DFT results

KNaLaNbO5 in P4/nmm, No. 129
functional: r2SCAN
cell volume per atom: 15.4 A^3/atom
measured: volume 15.55 Å³/atom (diffraction)